First-principles data

r2SCAN run on CaMgPt2Ga4 in Amm2, no. 38 finished: volume = 17.9 Å³/atom
r2SCAN run on YPt3Ga2 in P6/mmm, no. 191 finished: volume = 17.6 Å³/atom
r2SCAN run on Ba2SrCaNi in P4/mmm, no. 123 finished: volume = 44.6 Å³/atom
r2SCAN run on HfTiCu in P4/nmm, no. 129 finished: volume = 16.8 Å³/atom
r2SCAN+rVV10 run on C16H12N2S in P-1, no. 2 finished: volume = 10.1 Å³/atom
r2SCAN+rVV10 run on AcHTe in P-6m2, no. 187 finished: volume = 25.4 Å³/atom
r2SCAN run on SrCu6Al in Immm, no. 71 finished: volume = 16.3 Å³/atom
r2SCAN run on Y2Sc3PuS6 in C2/m finished: volume = 19.6 Å³/atom
r2SCAN run on La5AuAl19 in I4mm, no. 107 finished: volume = 21.1 Å³/atom
r2SCAN run on YFeCoP2 in I-4m2 finished: volume = 13.9 Å³/atom
r2SCAN run on Sr2Ca2Pt3 in R-3m, no. 166 finished: volume = 25.9 Å³/atom
r2SCAN run on Rh2Pd2Pt in Cmcm, no. 63 finished: volume = 14.5 Å³/atom
r2SCAN+rVV10 run on Ba5OS4 in I4, no. 79 finished: volume = 30.5 Å³/atom
r2SCAN run on Cu2(OH)3Cl in Pnma finished: volume = 10.4 Å³/atom; vs lab value: volume 10.48 Å³/atom (diffraction)
r2SCAN+rVV10 run on ScHfTe4 in P2/m, no. 10 finished: volume = 30.4 Å³/atom
r2SCAN run on La6Co3In in P2_1/m, no. 11 finished: volume = 28.6 Å³/atom
r2SCAN+U run on Bi2NiPtO8 in P2/m, no. 10 finished: volume = 12.1 Å³/atom
r2SCAN+rVV10 run on Cs2YbMgBi2 in P-4m2, no. 115 finished: volume = 40.5 Å³/atom
r2SCAN run on Ca2Pd2Al in Fdd2, no. 43 finished: volume = 21.9 Å³/atom
r2SCAN+U run on K3Ag2FeF9 in C2/m, no. 12 finished: volume = 15.5 Å³/atom
r2SCAN run on VMnAl in P3m1, no. 156 finished: volume = 13.7 Å³/atom
r2SCAN+U+rVV10 run on V3WO4(PO4)4 in P2, no. 3 finished: volume = 11.0 Å³/atom
r2SCAN run on Ca3Al3NbSi2O14 in P321, no. 150 finished: volume = 11.9 Å³/atom
r2SCAN run on Sm2O2(CO3) (samarium oxycarbonate) in Cmcm, no. 63 finished: volume = 13.0 Å³/atom
r2SCAN run on Sr8CoMn2N8 in C2/m, no. 12 finished: volume = 18.7 Å³/atom
r2SCAN run on Dy3BiO7 in Cmcm, no. 63 finished: volume = 13.8 Å³/atom
r2SCAN run on Fe3Si4 in C2/m finished: volume = 13.1 Å³/atom
r2SCAN run on Lu5NiPb3 in P63/mcm finished: volume = 25.0 Å³/atom
r2SCAN run on Nd4Cu2O7 in C2/m finished: volume = 14.8 Å³/atom
r2SCAN+U run on Ag2CrF7 in C2/c, no. 15 finished: volume = 12.3 Å³/atom
r2SCAN run on CaAu3Al2 in Pnma finished: volume = 20.0 Å³/atom
r2SCAN run on ordered NaMg0.5Zn0.5F3 in P2_1/c, no. 14 finished: volume = 11.3 Å³/atom